| crystal | space group | case | functional | remark | result | expt. |
|---|---|---|---|---|---|---|
| YAlO3 | R-3c | +1.5% biaxial strain in the (0001) plane | PBE0@PBE | - | calculated band gap 7.6 eV | - |
| BeO | Fm-3m | - | PBE | - | volume per atom 6 Å^3/atom | BeO (P63mc): volume 6.90 Å³/atom (diffraction) |
| YLuCl6 | - | sheet, +1.5% biaxial strain in its plane | HSE06@PBE | - | calculated band gap 6.9 eV | - |
| TiSSe | P21/m | - | PBE+D3(BJ) | - | volume per atom 19 Å^3/atom | - |
| ZnCd2Pt | P4/mmm | - | PBEsol | without LO-TO splitting | ω_max(Γ) 187 cm-1 | - |
| In3AlO6 | R3 | +1.6% biaxial strain in the (0001) plane, other dimensions held | PBE | doubtful | harmonic mean of the directional hole effective masses 1.879 mₑ; E_strained − E_unstrained 7.459 meV/atom | - |
| ordered InP0.75As0.25 | Amm2 | - | SevenNet-l3i5 (machine-learned potential) | - | volume per atom 27 Å^3/atom | - |
| AgTi3S3 | P6_3/mmc | - | SCAN | - | density of electronic states g(E) within roughly 0.4 eV on either side of the Fermi level 0.830 states/eV per atom | - |
| Co3NiSi8 | Cmmm | at 15 GPa | revTPSS | - | density of electronic states g(E) within roughly 0.4 eV on either side of the Fermi level 0.233 states/eV per atom | - |
| CsLiS | P63/mmc | - | PET-OMAD-S+D3(BJ) (machine-learned potential) | - | enthalpy of formation -1.3 eV per atom | - |
| CdCl2-type NiCl2 | R-3m | - | LDA | doubtful | CBM effective mass 1.07 mₑ | - |
| PdTe2 | P-3m1 | -2% uniaxial strain along [1-100] | PBEsol | - | average lateral strain 0.752 % | - |
| HfGeS3Se | P3m1 | - | PET-MAD-S 1.6+D3(BJ) (machine-learned potential) | without LO-TO splitting | ω_max(Γ) 389 cm-1 | - |
| Na2TaNbO6 | Pmm2 | at 9 GPa | r2SCAN | - | largest O–ligand distance in the first coordination shell 2.035 Å; volumetric strain -4.434 % | - |
| TaOCl3 | P4_2/mnm | P = 1.5 GPa | HSEsol | - | calculated band gap 4.1 eV | - |
| B2 InTe | - | - | PBEsol | - | volume per atom 27 Å^3/atom | InTe (Fm-3m): volume 29.22 Å³/atom (diffraction) |